Calculated properties

According to DFT-HSE06, AgNb2 in P4/nmm, tetragonal has a formation energy of 0.14 eV/atom. At the DD-RSH-CAM level, ordered RbCl0.25Br0.75 in Pm-3m, cubic (-1.2% strain applied along the [110] axis) shows a theoretical smallest direct gap of 7.875 eV. According to DFT-r2SCAN, 2H-aluminum nitride (biaxially strained by -3.6% in the (10-10) plane, cell otherwise fixed) has an energy relative to the unstrained cell of 46.10 meV/atom and a mean in-plane stress, positive in tension of -20.66 GPa. At the HISS level, CrF6Ge in R-3, rhombohedral shows a net magnetic moment of 0.50 μB/atom. At the DFT-r2SCAN level, CaCu2SSe3Sn in Cm, monoclinic shows a lowest optical phonon at the zone centre (negative if imaginary) of 44.13 cm⁻¹. At the DFT-HSE06 level, Al2As6Ga3In in Cm, monoclinic shows a theoretical band gap of 1.34 eV. According to DD-r2SCANH+SOC, CsF3Li2 in Immm, orthorhombic (at the lattice parameters of RbLi2F3) has a theoretical band gap of 11.67 eV. At the DFT-HSE06 level, Ca2V2O7 in P-1 (-1% biaxial strain in the (001) plane) shows a theoretical smallest direct gap of 4.634 eV. In the lab, unstrained Ca2V2O7 (P-1) shows a band gap of 2.67 eV (powder, UV-visible absorption edge). According to PET-MAD-S 1.6+D3(BJ) (machine-learned potential), ordered In0.5Ga0.5I3 in C2, monoclinic has a lowest optical phonon at the zone centre (negative if imaginary) of 44.76 cm⁻¹. At the HISS level, Ti2CN in P3m1 shows a density of states within about 0.4 eV of the Fermi level of 0.217 states/eV per atom. According to DFT (LDA), CV2 in P-3m1 (-2.4% uniaxial strain along [11-20]) has a volume of 10.2 Å³/atom. Experiment gives unstrained CV2 (Pbcn) a volume of 10.99 Å³/atom (diffraction). According to PET-OMat-S (machine-learned potential), AlCHf2 in R-3m, rhombohedral (at the lattice parameters of Hf2GaC) has a lowest optical phonon at the zone centre (negative if imaginary) of 130.4 cm⁻¹. According to PBEsol0, FMgO4PSr in C2/c, monoclinic has a lowest optical phonon at the zone centre (negative if imaginary) of 51.24 cm⁻¹. At the DFT-PBEsol level, Al2AsGaP2 in P3m1, trigonal (ε_biax = +0.75% in the (0001) plane) shows an energy relative to the unstrained cell of 1.218 meV/atom and a mean in-plane stress, positive in tension of 1.308 GPa. According to DFT-HSE06, ordered PbGeS0.5Te1.5 in R3m, rhombohedral (ε_biax = +1.2% in the (0001) plane) has a theoretical band gap of 1.15 eV. At the DFT (LDA) level, CuNiTe in F-43m, cubic (pressurized to 5 GPa) shows a volume of 15.2 Å³/atom. At the AM05 level, Ti4GaN2S in P-6m2 (on the lattice of Ti4GaC2S) shows a density of states within about 0.2 eV of the Fermi level of 0.522 states/eV per atom. According to PET-OMat-S (machine-learned potential), LiPbRuTa in F-43m, cubic has a shear modulus (Hill average) of 57.82 GPa, a Young's modulus (Hill average) of 153.3 GPa, an elastic constant C11 of 203.2 GPa, an elastic constant C12 of 118.2 GPa, an elastic constant C44 of 71.11 GPa and a Poisson's ratio (Hill average) of 0.326. According to LDA (VWN), MgRh2Ta in P4/mmm, tetragonal has a theoretical band gap of 0.00 eV. At the PET-OMAD-S (machine-learned potential) level, Au3Pd5Pt4 in Cm, monoclinic shows a formation energy of -0.04 eV/atom. At the DFT-PBEsol level, ordered CsIn0.5Ga0.5H2 in Amm2, orthorhombic shows a transverse speed of sound in a polycrystal of 1.366 km/s and an elastic Debye temperature of 158.8 K. According to DFT-r2SCAN, NbP4 in C2/c, monoclinic (at the lattice parameters of MoP4) has a density of states within about 0.2 eV of the Fermi level of 0.390 states/eV per atom. At the PET-OMAD-S (machine-learned potential) level, Sn5C4Ge in Cm shows an elastic Debye temperature of 383.6 K. At the PET-OMat-S (machine-learned potential) level, BaAg2Sn3 in P6/mmm (remark: without LO-TO splitting) shows a highest zone-center phonon frequency of 147 cm-1. According to DFT-PBEsol, ordered CdGe0.5Si0.5As2 in I-4, tetragonal has a lowest optical phonon at the zone centre (negative if imaginary) of 42.96 cm⁻¹. According to DFT-PBEsol, Al3Ga2InSb6 in P3m1, trigonal has a lowest optical phonon at the zone centre (negative if imaginary) of 27.04 cm⁻¹. According to optB86b-vdW, OPt3S2SeTe2 in Cm, monoclinic (remark: doubtful: it includes the strain energy of another functional's geometry) has a formation energy of -0.36 eV/atom. According to DFT-r2SCAN, AlLaO8Ta2 in Cmmm, orthorhombic has a volume of 12.5 Å³/atom. According to HISS, Au3Nb in P4/mmm, tetragonal has an elastic Debye temperature of 223.7 K. According to DFT-PBEsol, Br2CsTl in R-3m, rhombohedral has a mean electron effective mass of 0.43 m_e. At the DFT-PBEsol level, HgMg3S2Te2 in P3m1 shows an elastic constant C13 of 30.83 GPa, an elastic constant C33 of 63.70 GPa, an elastic constant C44 of 11.74 GPa, a Poisson's ratio (Hill average) of 0.357, a longitudinal speed of sound in a polycrystal of 3.761 km/s and a transverse speed of sound in a polycrystal of 1.772 km/s. According to MACE-MPA-0 (machine-learned potential), A15 AuTa3 (biaxially strained by +1% in the (001) plane, cell otherwise fixed) has an energy relative to the unstrained cell of 3.987 meV/atom and a mean in-plane stress, positive in tension of 3.646 GPa.